First-principles data

Compound, Symmetry, Case, Theory, Volume [Å³ per atom], expt.
MoAlN2, P3m1, -, rSCAN, 11, -
RbLaNiO3, Imm2, pressure: 2 GPa, PET-OMat-S (machine-learned potential), 15, -
SrIn2As2, P63/mmc, -1.2% uniaxial strain along [11-20], MACE-MPA-0 (machine-learned potential), 29, -
LiNO3, R-3c, -, r²SCAN, 9, -
Ir3CuAl12, Pmm2, -, PET-OMat-S (machine-learned potential), 16, -
Ge2Bi2SeTe4, Cm, -, DFT-LDA, 30, -
CdZnSSe, Cm, -, Stillinger-Weber (force field), 24, -
Cs2SrV4O12, P4/mmm, -, GGA-PBEsol, 18, volume = 18.40 Å³/atom (diffraction)
SnSi2O6, C2, -, WC, 13, -
HfTi2N3, Immm, -, GGA-PBE, 10, -
Ba2SrTi3O9, Amm2, -, GGA-PBEsol, 12, -
SnZnO2, Cm, -, DFT-LDA, 15, -
InGaSeTe, Cm, -1.5% biaxial strain in the (100) plane, GGA-PBEsol, 24, -
GeSi4C4Sn, Imm2, ε_biax = -1% in the (001) plane, GFN1-xTB (tight binding), 13, -
Sc2InGaS6, P-6m2, -, GGA-PBE, 22, -
In2Al2As2SbP, Pm, -, GGA-PBE, 27, -
Gd4ZrNiBi9, P2/c, -, PBE+U, 29, -
TiVSi, R3m, pressure: 3 GPa, PET-OMat-S (machine-learned potential), 15, -
rutile TiO2, -, -, GGA-PBEsol, 10, volume = 10.39 Å³/atom (diffraction)
Zr3Si3N8, R3, ε_biax = +2.4% in the (0001) plane, GGA-PBEsol, 12, -
TiSiC2, P3m1, -, PET-MAD-S 1.6 (machine-learned potential), 12, -
Cs2PbCdCl6, P4/mmm, ε_biax = +1% in the (001) plane, PET-MAD-S 1.6+D3(BJ) (machine-learned potential), 33, -
CoNi2Cu2, R3m, ε_biax = -0.5% in the (0001) plane, EAM (force field), 11, -
NbW3TiN5, P3m1, -, MACE-MPA-0 (machine-learned potential), 10, -